Calculated properties

monoclinic Fe$_3$CoPd$_2$Ni$_6$ in Pm
functional: DFT-HSE06
remark: doubtful: the cell isn't fully relaxed
N(E) within ~0.4 eV of E$_F$: 0.235 states/eV per atom
spin polarisation of the electronic states near the Fermi level: -17.62 %
largest local magnetic moment (spin contribution): 3.573 μB

tetragonal BaZn$_2$Si$_2$ in I4/mmm, neutral interstitial O (O$_\text{i}$), calculated in a cell of 25 atoms
functional: r2SCAN-L
N(E) within ~0.4 eV of E$_F$: 0.225 states/eV per atom

Cr2RhN in P-6m2
functional: BEEF-vdW
N(E) within ~0.4 eV of E$_F$: 0.922 states/eV per atom

tetragonal Pt$_4$Co in I4/m
functional: TASK
N(E) within ~0.4 eV of E$_F$: 1.006 states/eV per atom
spin polarisation of the electronic states near the Fermi level: -44.17 %
largest local magnetic moment (spin contribution): 2.334 μB

trigonal ScHf$_3$Al$_8$ in P3m1, substitutional Si impurity at the Al site (Si$_\text{Al}$) (site 3 of 4), 1/24 substitution
functional: MGGAC
N(E) within ~0.4 eV of E$_F$: 0.334 states/eV per atom

tetragonal TiAu in P4/mmm
functional: BEEF-vdW
N(E) within ~0.4 eV of E$_F$: 1.283 states/eV per atom

tetragonal Mg$_2$TiRh$_4$In in P4/mmm, neutral vacant In site (Va$_\text{In}$), calculated in a cell of 32 atoms
functional: DFT-HSE06
N(E) within ~0.4 eV of E$_F$: 0.306 states/eV per atom

NbMo$_2$SSe$_5$, neutral Nb antisite on the Mo site (Nb$_\text{Mo}$) (next to 6 Se) in a sheet, calculated in a cell of 27 atoms
functional: DFT-r2SCAN
N(E) within ~0.4 eV of E$_F$: 0.346 states/eV per atom

cubic Zr$_2$MoCu in Fm$\bar{3}$m, neutral vacant Zr site (Va$_\text{Zr}$), calculated in a cell of 32 atoms
functional: vdW-DF3-opt2
N(E) within ~0.4 eV of E$_F$: 0.762 states/eV per atom

tetragonal PtNi$_5$Ga$_2$ in I4/mmm
functional: DFT-PBEsol
N(E) within ~0.4 eV of E$_F$: 0.973 states/eV per atom
spin polarisation of the electronic states near the Fermi level: -26.82 %
largest local magnetic moment (spin contribution): 0.336 μB

YHf5In8 in Cmmm, close pair
functional: DFT-HSE06
N(E) within ~0.4 eV of E$_F$: 0.522 states/eV per atom

triclinic Nb$_5$Au in P$\bar{1}$
functional: DFT-PBEsol
N(E) within ~0.4 eV of E$_F$: 0.924 states/eV per atom
shear modulus (VRH average): 54.54 GPa
Young's modulus (Voigt–Reuss–Hill average): 149.4 GPa
VRH Poisson's ratio: 0.370
longitudinal sound velocity v$_l$ (polycrystalline): 5.020 km/s
v$_t$ (polycrystal): 2.281 km/s

tetragonal PdCuIn$_4$ in I422, neutral interstitial N (N$_\text{i}$), calculated in a cell of 24 atoms
functional: DFT-HSE06
remark: doubtful
N(E) within ~0.4 eV of E$_F$: 0.280 states/eV per atom

tetragonal MgZr$_2$Mo in P4/mmm, neutral interstitial H (H$_\text{i}$), calculated in a cell of 32 atoms
functional: DFT-PBEsol
N(E) within ~0.4 eV of E$_F$: 0.875 states/eV per atom

Y3AlC3 in Pmma, Ga substituting for Al, 1 in 4
functional: DFT-PBEsol
N(E) within ~0.4 eV of E$_F$: 0.311 states/eV per atom

tetragonal LaRh$_2$B$_2$N in I4/mmm
functional: DFT-HSE06
N(E) within ~0.4 eV of E$_F$: 0.129 states/eV per atom

tetragonal TiTaRu$_2$Al$_4$ in P4mm
functional: DFT-PBEsol
N(E) within ~0.4 eV of E$_F$: 0.636 states/eV per atom

tetragonal Nb$_5$Te$_4$ in I4/m, substitutional Zn impurity at the Nb site (Zn$_\text{Nb}$) (12-fold site), 1/25 substitution
functional: DFT-r2SCAN
N(E) within ~0.4 eV of E$_F$: 0.437 states/eV per atom

rhombohedral TaVMoC$_2$ in R3m, neutral vacant Mo site (Va$_\text{Mo}$), calculated in a cell of 35 atoms
functional: DFT-HSE06
N(E) within ~0.4 eV of E$_F$: 0.399 states/eV per atom

rock-salt CrN in Fm-3m
functional: DFT-HSE06
remark: not the ground state
N(E) within ~0.4 eV of E$_F$: 0.043 states/eV per atom
spin polarisation of the electronic states near the Fermi level: 84.38 %
largest local magnetic moment (spin contribution): 2.680 μB
measured: ordered moment 2.4 μB (for Cr, in the orthorhombic phase below the Néel point, by neutron diffraction)

Hf5Te4 in I4/m, Br substituting for Te, 1 in 12
functional: DFT-r2SCAN
N(E) within ~0.4 eV of E$_F$: 0.520 states/eV per atom

orthorhombic AuSn(001) surface in Pnma, 11.1 Å thin film
functional: HSEsol
N(E) within ~0.4 eV of E$_F$: 0.410 states/eV per atom

orthorhombic La$_5$NiTe$_2$ in Pbam
functional: DFT (LDA)
N(E) within ~0.4 eV of E$_F$: 1.141 states/eV per atom

orthorhombic NbRhP in Pnma, neutral interstitial O (O$_\text{i}$), calculated in a cell of 24 atoms
functional: DFT-HSE06
N(E) within ~0.4 eV of E$_F$: 0.394 states/eV per atom